Computed values

PBEsol predicts that PtPd5 in P-62m, no. 189 has a volume of 14.7 Å³/atom.
PBEsol predicts that CsCl-type RhIn in Pm-3m, no. 221 (-1.5% biaxial strain in the (001) plane) has a volume of 16.3 Å³/atom. When unstrained RhIn (Pm-3m) is measured, the volume is 16.32 Å³/atom (diffraction).
r2SCAN+D3(BJ) gives Sb2Te3 (antimony telluride) in R-3m, no. 166 (-0.75% biaxial strain in the (10-10) plane) a volume of 31.3 Å³/atom.
r2SCAN predicts that NiAs-type scandium monotelluride (-0.8% uniaxial strain along [11-20]) has a volume of 25.7 Å³/atom.
PBEsol gives WNb2Ge2Si4 in C2/m (+1% uniaxial strain along [001]) a volume of 14.7 Å³/atom.
r2SCAN gives Pt5InAl4 in P4/mmm, no. 123 a volume of 15.1 Å³/atom.
HSE12s predicts that Ni5In2 in Cccm, no. 66 has a volume of 13.2 Å³/atom.
r2SCAN gives Mg4ZnSeTe4 in Cm, no. 8 (+1.5% biaxial strain in the (001) plane) a volume of 31.5 Å³/atom.
PET-OMat-S (machine-learned potential) predicts that Ti8Re in I4/mmm has a volume of 16.9 Å³/atom.
PET-OMat-S (machine-learned potential) predicts that Y3GeC in Pm-3m, no. 221 has a volume of 22.3 Å³/atom.
HSE06 predicts that Mn4Co3Ni in Amm2, no. 38 (remark: doubtful: a missing or small moment may come from starting with too little spin, or none) has a volume of 10.0 Å³/atom.
PBEsol predicts that Sr2Zn2As3 in C2/m, no. 12 has a volume of 23.3 Å³/atom. When it is measured, the volume is 23.86 Å³/atom (173 K, diffraction).